DFT results

We ran r2SCAN meta-GGA on delta′-dititanium nitride (I4₁/amd) and found that its r2SCAN square-wire resistivity ρ (w = 8 nm, T = 300 K, any SOC correction included) is 50.6 μΩ cm, its electron mean free time in the Drude model at 300 K is 13.4 fs, its Ziman resistivity ρ_e-ph at T = 77 K (r²SCAN plus SOC correction, if any) is 3.97 μΩ cm, its unscreened plasma frequency ω_p from the r²SCAN functional is 3.09 eV, its temperature coefficient of the phonon-limited resistivity at 300 K (r2SCAN, with any spin-orbit correction) is 0.418 % per K and its resistivity along the most resistive direction divided by that along the least resistive (r²SCAN, any spin-orbit correction included) is 1.30. When Au₁₂TlSn₆ intermetallic (R-3) is calculated with r²SCAN+rVV10, the net spin moment is 0.0 μB per atom. When rubidium tellurite (P-3) is calculated with r2SCAN meta-GGA, the incompressibility is 24 GPa. Measurements on TbCrO4 (I41/amd) find a volume of 13.44 Å³/atom (diffraction). We ran r²SCAN+U on terbium chromate(V) (I4₁/amd) and found that its atomic volume is 13 Å³/atom.